RuPt4 [R-3m] was studied in optB88-vdW, where its cell volume per atom equals 15 Å³/atom.

Within HISS, CaY3 [P-6m2] is found to have a density of states within about 0.2 eV of the Fermi energy of 1.123 states/eV per atom and a ⟨vF⟩ of 1.771 10⁵ m/s.

Within GGA-PBEsol, Nb₂NiAl₈ [P4/mmm] is found to have an electrical resistivity at 300 K of 43 μΩ-cm.

Within r²SCAN, Ir (-0.75% uniaxial deformation along [111]) is found to have a calculated band-gap energy of 0.0 eV. In experiments on unstrained Ir (Fm-3m), the band gap is 0 eV (a metal, no gap).

Ag2InGaSSe3 [P1] was studied in r²SCAN, where its harmonic mean of the directional hole effective masses equals 0.291 m0, its ω_max(Γ) of the simulation cell equals 325.9 cm⁻¹ and its ΔE_mix vs. C2 Ag₂In₂SSe₃ and C2 Ag₂Ga₂SSe₃ equals 0.706 meV per atom.

Within GGA-PBEsol, HfMo₂N₂ [Immm] is found to have a min. optical phonon freq. at Γ (imag. as negative) of -51.73 cm⁻¹.

Ti₂PdAu [Fm3̄m] was studied in HSE, where its ΔEf equals -0.4 eV per atom.

ordered In₀.₂₅Ga₀.₇₅P₀.₇₅Sb₀.₂₅ [Pm] was studied in BEEF-vdW, where its cell volume per atom equals 25 Å³/atom.

Within r²SCAN, In₃Al₂N₃P₂ [R3m] (at the lattice parameters of Ga₃Al₂N₃P₂) is found to have an average nearest-neighbor distance of 1.993 Å and an average distance from the In site to the atoms in its nearest-neighbour shell of 2.072 Å.

NaZn₂AlTe₄ [I4̄2m] was studied in PET-OMat-S (machine-learned potential) (remark: without LO-TO splitting), where its highest optical phonon frequency at Γ equals 301 cm⁻¹.

Rh₃Ag₂Sb [P3̄m1] was studied in r2SCAN+D3(BJ)-ATM+SOC, where its cell volume per atom equals 16 Å³/atom.

Ni2Ge [P63/mmc] (-2% biaxial strain in the (0001) plane) was studied in GGA-PBEsol, where its min. optical phonon freq. at Γ (imag. as negative) equals 91.28 cm⁻¹.

Sr3As2P [P-62m] was studied in LDA, where its cell volume per atom equals 28 Å³/atom.

Within r²SCAN, ordered CdS₀.₈Te₀.₂ [P3m1] (at the lattice parameters of Hg₅S₄Te) (remark: without LO-TO splitting) is found to have a highest optical phonon frequency at Γ of 282 cm⁻¹.

CrNiSe₂ [P3̄1m] (at the lattice parameters of TiCrSe₂) was studied in r²SCAN (remark: doubtful; without LO-TO splitting), where its highest optical phonon frequency at Γ equals 205 cm⁻¹.

BaNi₂Al₂ [C2/m] was studied in rSCAN, where its density of states within about 0.2 eV of the Fermi energy equals 0.602 states/eV per atom.

Within rSCAN, ordered Sc₀.₅In₀.₅N [P3m1] (-1.5% uniaxial deformation along [11̄00]) is found to have a calculated direct band gap of 1.748 eV.

Within GGA-PBEsol, ordered CdS₀.₇₅Se₀.₂₅ [Cm] is found to have a cell volume per atom of 26 Å³/atom.

Within r²SCAN, BaGe₂ [P3̄m1] is found to have a crystallographic density Dx of 5.602 g/cm^3, an average nearest-neighbor distance of 2.849 Å, a unit-cell edge length a of 4.243 Å, a lattice parameter c of 5.372 Å and an average of the 3 shortest interatomic distances from the Ge site of 2.621 Å. Experiment gives BaGe2 (orthorhombic BaSi2 type, Pnma) a density of 5.14 g/cm³.

Al₂CO [R3̄m] was studied in SCAN+rVV10, where its calculated direct band gap equals 1.202 eV.

B₃N₂As [I4̄m2] (+1.5% uniaxial deformation along [110]) was studied in HSE, where its calculated direct band gap equals 1.979 eV.

Within GGA-PBEsol, MgZn₆Se₇ [R3m] is found to have a cell volume per atom of 23 Å³/atom.

Within r2SCAN+D3(BJ), C₂H₃AuClN [P2₁/m] (remark: doubtful) is found to have a unit-cell edge length a of 3.951 Å.

Within MACE-MPA-0 (machine-learned potential), ordered Mg₀.₅Cd₀.₂₅Hg₀.₂₅Se [I4̄] is found to have a ΔEf of -0.8 eV per atom.

Sn₃Si₂Ge₂C₃ [Cm] was studied in r²SCAN, where its cell volume per atom equals 17 Å³/atom.

Within HSE, MgZn₂In₂Se₆ [P1] is found to have a calculated direct band gap of 1.936 eV.

IrCu [I4₁/amd] was studied in r²SCAN, where its basal-plane resistivity scaling figure of merit (ρ0λ) equals 8.570 10⁻¹⁶ Ω m² and its (ρλ)_c equals 10.59 10⁻¹⁶ Ω m².

MgLuScIn [F-43m] was studied in HSE, where its compression modulus equals 61 GPa.

Within HSEsol, ZnInAl₃ [Cm] is found to have a calculated band-gap energy of 0.0 eV.

Within MACE-MPA-0 (machine-learned potential), ordered Al₀.₅Ga₀.₅AsO₄ [I4̄m2] is found to have a ΔEf of -1.6 eV per atom.

MgAuCuGa [F4̄3m] was studied in MACE-MPA-0 (machine-learned potential) (remark: without LO-TO splitting), where its highest optical phonon frequency at Γ equals 246 cm⁻¹.

Ge₇C₉ [P3m1] was studied in GGA-PBEsol, where its min. optical phonon freq. at Γ (imag. as negative) equals 62.32 cm⁻¹.